DFT results

Crystal  Space group  System  lab value  Method  Remark  Result
GaSbTeO6  P312  -  -  DFT-LDA  doubtful: it relaxed to a cell whose proportions differ from the given one's by over 8%  effective mass of electrons 0.27 m0
LuBiO₂I₂  P4mm  -  -  r2SCAN+rVV10  -  cell volume per atom 23.7 Å^3/atom
B₂Al₂NP₃  C2  -  -  vdW-DF3-opt2  -  cell volume per atom 13.4 Å^3/atom
V3TiC2Ge2  P3m1  -  -  vdW-DF2  -  cell volume per atom 13.1 Å^3/atom
Li3GaP2O8  C2/m  -  -  DFT (PBEsol)  -  static dielectric constant 12.4
half-Heusler lithium zinc arsenide  -  -  -  DFT (PBEsol)  -  cell volume per atom 16.9 Å^3/atom
GaBP₂  P4̄m2  -  -  GLLB-SC  -  harmonic average of the effective mass of holes over crystal directions 0.257 m0
Pb2ZnSe3  Cc  -  -  DFT-LDA  -  harmonic average of the effective mass of holes over crystal directions 0.547 m0
YHSe₂  Pmn2₁  -  -  rVV10  -  harmonic average of the effective mass of holes over crystal directions 0.559 m0; shear modulus (VRH average) 16.52 GPa; VRH-averaged elastic modulus E 41.28 GPa; Poisson's ratio (Voigt–Reuss–Hill average) 0.249
ZrCuAg  I4mm  -  -  DFT (PBEsol)  -  formation energy from the elements -0.09 eV per atom
Ba₂AuAs  Fm3̄m  -  -  PET-OMat-S (machine-learned potential)  without LO-TO splitting  highest optical phonon frequency at Γ 93 cm-1
chlorotrifluoromethane  Cmc2₁  at 8 GPa  -  DFT-LDA  -  calculated electronic band gap 6.58 eV
LiGeF₃  R3m  -  -  HSE06 hybrid DFT  -  calculated smallest direct gap 6.242 eV
gold  -  uniaxially strained by +3% along [001]  unstrained Au (Fm-3m): band gap 0 eV (a metal, no gap)  WC  -  calculated electronic band gap 0.00 eV
La₃In₂  I4/mmm  -  -  DFT (PBEsol)  -  density of electronic states g(E) within roughly 0.2 eV on either side of the Fermi level 1.308 states/eV per atom; ħω_p (directional average) 3.658 eV; free-carrier plasma energy in the ab plane 4.074 eV; c-axis Drude plasma frequency 2.636 eV; ρ0λ averaged over transport directions 13.71 10⁻¹⁶ Ω m²; ρλ figure of merit for basal-plane transport 11.06 10⁻¹⁶ Ω m²
Hf₂WAl₃  R3̄m  uniaxial ε_[0001] = +3%, ε⊥ = 0  -  LDA (VWN)  -  density of electronic states g(E) within roughly 0.2 eV on either side of the Fermi level 0.681 states/eV per atom